Computed values

crystal; space group; case; functional; remark; result; experimental value
VOCl; Pmmn; -; PBE+D3(BJ); -; "DOS near E_F (about ±0.2 eV) 0.752 states/eV per atom; spin polarization around the Fermi energy 100 %; largest local magnetic moment (spin contribution) 1.877 μ_B"; ordered moment = 1.3 μB (for V, roughly, at 2 K, by neutron diffraction, on a powder)
W2MoSi6; -; (001)-oriented film, about 10 Å thick ({100} on the underlying tetragonal axes), with Nb for the outermost W; DFT (LDA); -; DOS near E_F (about ±0.2 eV) 0.488 states/eV per atom; -
BaPtSi (0 0 1); P213, No. 198; 6.6 Å film; DFT-PBEsol; -; DOS near E_F (about ±0.2 eV) 0.456 states/eV per atom; -
δ-WN; P-6m2; (11-20) surface, 8.5 Å film; DFT-PBE; -; DOS near E_F (about ±0.2 eV) 0.516 states/eV per atom; -
CoFe; -; (100)-oriented film, about 8 Å thick, with Pt for the outermost Fe; DFT-PBE; -; "DOS near E_F (about ±0.2 eV) 1.040 states/eV per atom; largest local magnetic moment (spin contribution) 2.790 μ_B"; -
SnCuO2; P4mm, No. 99; nanosheet, 1 layer; DFT (LDA); doubtful; DOS near E_F (about ±0.2 eV) 0.258 states/eV per atom; -
hexagonal close-packed Al (11-20); -; 7.1 Å film; DFT (LDA); doubtful; DOS near E_F (about ±0.2 eV) 0.477 states/eV per atom; -
MgO; -; (001)-oriented film, about 8 Å thick, with Ni for the outermost Mg; WC; -; "DOS near E_F (about ±0.2 eV) 0.268 states/eV per atom; spin polarization around the Fermi energy -48.15 %; largest local magnetic moment (spin contribution) 1.397 μ_B"; -
TiSnTe4 (1 1 0); Imma, No. 74; 11.4 Å film; AM05; -; DOS near E_F (about ±0.2 eV) 0.467 states/eV per atom; -
TaSi2; -; (001) film, about 8 Å thick; DFT-PBEsol; -; DOS near E_F (about ±0.2 eV) 0.389 states/eV per atom; -
In (10-11); R-3m, No. 166; 11.5 Å film; RPBE; doubtful; DOS near E_F (about ±0.2 eV) 0.622 states/eV per atom; -
TiVSi4; Amm2, No. 38; -; DFT-r2SCAN; -; DOS near E_F (about ±0.2 eV) 0.445 states/eV per atom; -